Computed values

Compound, Symmetry, System, Method, Result, experiment
Y2Th5O13, "P1, triclinic", compare: mixture, LDA, volume in LDA 14.34 Å³ per atom; formation energy in LDA -4.114 eV per atom, -
ordered Ba0.5Sr0.5S, "R-3m, rhombohedral", compare: mixture, LDA, volume in LDA 28.21 Å³ per atom; formation energy in LDA -2.220 eV per atom, -
Tl2Hg3Se4, "C2/c, monoclinic", compare: mixture, LDA, volume in LDA 25.63 Å³ per atom; formation energy in LDA -0.224 eV per atom, "volume 27.26 Å³/atom (293 K, diffraction)"
YTaN2, "P63/mmc, hexagonal", compare: mixture, LDA, volume in LDA 11.59 Å³ per atom; formation energy in LDA -1.848 eV per atom, -
TaZn3, "Pm-3m, cubic", compare: unasked, LDA, volume in LDA 14.00 Å³ per atom; formation energy in LDA -0.109 eV per atom, -
Ba2(BO3)(NO3), "Pmmn, orthorhombic", compare: mixture, LDA, volume in LDA 12.45 Å³ per atom; formation energy in LDA -2.345 eV per atom, -
ordered Hf0.5Zr0.5Co2, "F-43m, cubic", compare: unasked, LDA, volume in LDA 12.64 Å³ per atom; formation energy in LDA -0.433 eV per atom; largest moment on an atom in LDA 0.00 μB, -
Ca3HgTl, "Pmc21, orthorhombic", compare: mixture, LDA, volume in LDA 28.38 Å³ per atom; formation energy in LDA -0.514 eV per atom, -